According to r²SCANh, YIn$_8$Ga$_{16}$Al$_7$O$_{48}$ in C2 has a heat of formation of -2.33 eV atom⁻¹.

According to r²SCAN+rVV10, Cs$_2$ZnSnTe$_4$ in I$\bar{4}$2m has a heat of formation of -0.80 eV atom⁻¹.

According to DFT (r2SCAN), Li$_7$Ag$_{24}$ in P4/mmm (spin polarization neglected) has a heat of formation of -0.08 eV atom⁻¹.

At the DFT (r2SCAN) level, Fe2Co13 in P-1 shows a heat of formation of 0.00 eV atom⁻¹.

At the DFT (r2SCAN) level, MnTi$_7$O$_8$(SO$_4$)$_8$ in P1 shows a heat of formation of -2.14 eV atom⁻¹.

At the hybrid DFT (HSE06) level, HgIn$_4$P$_4$S in R3m shows a heat of formation of -0.33 eV atom⁻¹.

At the r²SCAN+rVV10 level, TiSBr in Pmmn shows a heat of formation of -1.55 eV atom⁻¹.

At the DFT (r2SCAN) level, Sr$_3$LaMn$_2$O$_8$ in Amm2 shows a heat of formation of -2.92 eV atom⁻¹.

At the r²SCAN+rVV10 level, BaGa$_4$ in I4/mmm shows a heat of formation of -0.53 eV atom⁻¹.

At the DFT (r2SCAN) level, Hf$_4$ZrC$_5$ in I4/m shows a heat of formation of -1.07 eV atom⁻¹.

At the DFT (r2SCAN) level, hexagonal close-packed Mn (spin polarization neglected) shows a heat of formation of 0.54 eV atom⁻¹. In experiments on Mn (β, P4332), the formation enthalpy is 0.021 eV/atom (298 K).

At the r²SCAN+rVV10 level, CsGeTaS5 in P-1 shows a heat of formation of -1.03 eV atom⁻¹.

According to DFT (r2SCAN), KGdPdO$_3$ in C2/m has a heat of formation of -2.17 eV atom⁻¹.

At the DFT (PBEsol) level, Zr2AlC MAX phase in P63/mmc shows a heat of formation of -0.71 eV atom⁻¹.

At the DFT (r2SCAN) level, NiOs$_2$Al$_3$ in Cmmm shows a heat of formation of -0.57 eV atom⁻¹.

At the r²SCAN+rVV10 level, Sr$_2$SiTe$_2$Se$_2$ in P2$_1$/m shows a heat of formation of -1.42 eV atom⁻¹.

At the rev-vdW-DF2 level, 2H-TaS$_2$ shows a heat of formation of -1.12 eV atom⁻¹. As measured, TaS2 (P63/mmc) has a formation enthalpy of -354 kJ/mol (powder, Kubaschewski's thermochemical tables).

At the r²SCAN+rVV10 level, CuSbS$_3$ in R$\bar{3}$ shows a heat of formation of -0.25 eV atom⁻¹.

At the DFT (r2SCAN) level, Cu$_{16}$Fe$_8$CrSi$_7$Se$_{32}$ in C2 shows a heat of formation of -0.37 eV atom⁻¹.

At the DFT (PBEsol) level, Sc5Si3 in P63/mcm shows a heat of formation of -0.82 eV atom⁻¹. In the lab, Sc5Si3 (P63/mcm) shows a formation enthalpy of -719.1 kJ/mol (solute-solvent drop calorimetry at 1473 K).

At the DFT (r2SCAN) level, Tm$_3$Pt$_4$ in R$\bar{3}$ shows a heat of formation of -1.39 eV atom⁻¹.

According to DFT (r2SCAN), Cu$_3$PS$_4$ in P$\bar{4}$3m (spin polarization neglected) has a heat of formation of -0.15 eV atom⁻¹.

According to r²SCAN+rVV10, Bi5Se5S2 in C2/m has a heat of formation of -0.37 eV atom⁻¹.

At the r²SCAN+U+rVV10 level, CrMo$_7$Br$_{16}$Cl$_8$ in Cm shows a heat of formation of -1.01 eV atom⁻¹.

According to DFT (r2SCAN), shandite-type Pd$_3$Tl$_2$S$_2$ has a heat of formation of -0.42 eV atom⁻¹.

At the r²SCAN+rVV10 level, Pr$_4$HgSe$_3$ in I4/mmm shows a heat of formation of -1.77 eV atom⁻¹.

At the DFT (r2SCAN) level, Ti3MoGa2 in P-3m1 shows a heat of formation of -0.51 eV atom⁻¹.

At the DFT (r2SCAN) level, Ag$_7$ZnCr$_8$Zr$_8$S$_{32}$ in Fmm2 shows a heat of formation of -1.20 eV atom⁻¹.

At the DFT (r2SCAN) level, ScHfGe4 in Amm2 shows a heat of formation of -0.54 eV atom⁻¹.

At the DFT (r2SCAN) level, ZrCoSn in P$\bar{6}$2m shows a heat of formation of -0.44 eV atom⁻¹.

According to DFT (r2SCAN), HfRhGa$_2$ in Cmcm has a heat of formation of -0.72 eV atom⁻¹.

According to hybrid DFT (HSE06), NaLaTi2O6 in R3 has a heat of formation of -3.16 eV atom⁻¹.